{"formula": "Zr4W3Re5(10-11) slab", "sg": "R-3m", "xc": "r2SCAN", "E_surf [J m⁻²]": 3.03}
{"formula": "Rh2O3(II)-type Cr2O3", "xc": "HSE06", "calculated minimum vertical gap between the valence and conduction bands [eV]": 4.54, "observed": "Cr2O3 (corundum, R-3c): smallest direct gap = 3.2 eV (film, 300 K, UV-Vis-IR absorption)"}
{"formula": "Cu3Hg4Ga(210) slab", "sg": "P4/mmm", "xc": "r2SCAN", "remark": "perhaps lowered by a distortion", "E_surf [J m⁻²]": 0.40}
{"formula": "Ni3Pt", "sg": "P2/m", "case": "(001) surface, slab: large", "xc": "RPBE", "RPBE ΔE_ads(*O) [eV]": 1.23}
{"formula": "Ba5BeB2N6", "sg": "I4/mmm", "xc": "HSE06 with spin-orbit coupling", "difference between the direct and fundamental band gaps (HSE06+SOC) [eV]": 0.57, "decrease in the HSE06 bandgap on including SOC [eV]": 0.01}
{"formula": "KBa5Sc4Sn4", "sg": "P4/mmm", "xc": "r²SCAN+rVV10", "ρ [g/cm^3]": 4.25, "ΔE vs. competing phases [meV per atom]": 53, "E_coh [eV/atom]": 3.65, "density of states at the Fermi level [per eV per atom]": 0.56}
{"formula": "BC9N2", "sg": "Cm", "xc": "r²SCAN+U+rVV10", "net magnetization [μ_B/atom]": 0.01}
{"formula": "LiNb3O6", "sg": "P63/mcm", "xc": "r2SCAN", "volume per atom [Å³/atom]": 11.9}
{"formula": "Ti13Ge2O30", "sg": "Pmmm", "xc": "r2SCAN", "net magnetization [μ_B/atom]": 0.00}
{"formula": "Tl3SrHgTa3O14", "sg": "R-3m", "xc": "a fit to the RPA's screening (on r²SCAN's bands)", "range-separation parameter of the model dielectric function [Å⁻¹]": 1.36}
{"formula": "Rb3Ca2NbO6", "sg": "C2/m", "xc": "HSEsol", "formation energy from the elements [eV/atom]": -2.48}
{"formula": "V2O3", "sg": "C2/c", "xc": "HSE06", "formation energy from the elements [eV/atom]": -2.77, "observed": "V2O3 (R-3c): formation enthalpy = -1219 kJ/mol, or -2.527 eV/atom (298 K)"}
{"formula": "CaAl2S4", "sg": "Fddd", "xc": "r2SCAN", "ν of the most intense IR absorption [1/cm]": 458, "maximum IR mode intensity [km/mol per formula unit]": 780, "ΣI_IR/V (all modes) [km/mol per Å³]": 21.37, "strongest IR peak intensity normalized to the sum of all IR intensities [%]": 24, "maximum phonon frequency ω_max at the Gamma point (no NAC) [1/cm]": 530}
{"formula": "Mo2AlB2(100) slab", "sg": "P4/mbm", "xc": "r2SCAN", "E_surf [J m⁻²]": 2.95}
{"formula": "Ni11AuSn4Te8", "sg": "P63/mmc", "xc": "LDA", "net magnetization [μ_B/atom]": 0.00}
{"formula": "Tb6InSi2", "sg": "Immm", "xc": "r2SCAN", "remark": "4f levels left out", "calculated band gap [eV]": 0.00}